KBaNb2O6 [Fm-3m] by r2SCAN -> E_f -2.98 eV atom⁻¹
Te5S [C2] by r²SCAN+rVV10 -> E_f 0.01 eV atom⁻¹
Ta3Zn3N [Fd-3m] by r2SCAN -> E_f -0.55 eV atom⁻¹
CsHgSb [Cmcm] by r²SCAN+rVV10 -> E_f -0.40 eV atom⁻¹
LiNb3O8 [P21/c] by HSE06 -> E_f -2.72 eV atom⁻¹
pyrite-type lead(IV) oxide [Pa-3] by r2SCAN -> E_f -0.92 eV atom⁻¹; vs measured: PbO2 (rutile, P42/mnm): formation enthalpy = -277 kJ/mol (298 K)
Bi2SnTe4 [R-3m] by HSE06+D3 -> E_f -0.27 eV atom⁻¹; vs measured: formation enthalpy = -170.5 kJ/mol (298 K, EMF)
MnPo [P6_3/mmc] by r2SCAN -> E_f -0.29 eV atom⁻¹
K2Na5F [P-3m1] by r2SCAN -> E_f -0.69 eV atom⁻¹
LaLuV2O6 [Pmn2_1] by r²SCAN+U -> E_f -3.24 eV atom⁻¹
Hf2ON2 [P1] by HSE06 -> E_f -2.32 eV atom⁻¹
RbTlCdSe3 [C2] by r²SCAN+rVV10 -> E_f -0.79 eV atom⁻¹
AgP3 [I-42d] by r2SCAN -> E_f 0.08 eV atom⁻¹; vs measured: AgP3 (phase not stated): formation enthalpy = -0.179 eV/atom (298 K)
Lu2HfO5 [Cmcm] by r2SCAN -> E_f -3.81 eV atom⁻¹
YRe4Si2 [Cmmm] by r²SCAN+rVV10 -> E_f -0.47 eV atom⁻¹
Ni4MnO5 [I4/m] by r²SCAN+U -> E_f -1.37 eV atom⁻¹
La3Au3BiSb3 [C2] by HSE06 -> E_f -1.06 eV atom⁻¹
Rb2HgZn2GeTe6 [P21] by r²SCAN+rVV10 -> E_f -0.50 eV atom⁻¹
RbMo2O4 [P1] by r2SCAN -> E_f -2.05 eV atom⁻¹
CaNb2O6 (calcium metaniobate) [C2/m] by r²SCAN+U -> E_f -3.21 eV atom⁻¹; vs measured: CaNb2O6 (Pbcn): formation enthalpy = -3.068 eV/atom (powder, 298.15 K)
InSiPS [P6_3mc] by r²SCAN+rVV10 -> E_f -0.34 eV atom⁻¹
Na3VOS3 [R3m] by HSE06+D3 -> E_f -1.43 eV atom⁻¹
CuIn7Se10 [P1] by r2SCAN -> E_f -0.62 eV atom⁻¹
Cs4Mg2CdZn3Te8 [C2] by r2SCAN -> E_f -1.00 eV atom⁻¹
CsSrH3 [Pm-3m] by r2SCAN -> E_f -0.48 eV atom⁻¹
HgIn2Se3Br2 [C2] by r²SCAN+rVV10 -> E_f -0.64 eV atom⁻¹
MgZn2As2 [P42/nmc] by r2SCAN -> E_f -0.41 eV atom⁻¹
Cu(BF4)F [P4/n] by r²SCAN+U+rVV10 -> E_f -2.55 eV atom⁻¹
BaLa2O2 [I4/mmm] by r2SCAN -> E_f -2.43 eV atom⁻¹
Re3B [Cmcm] by r2SCAN -> E_f -0.23 eV atom⁻¹
AgCd3 [P6_3/mmc] by r2SCAN -> E_f -0.05 eV atom⁻¹
RhVO4 [Cc], no spin by r²SCAN+U -> E_f -1.77 eV atom⁻¹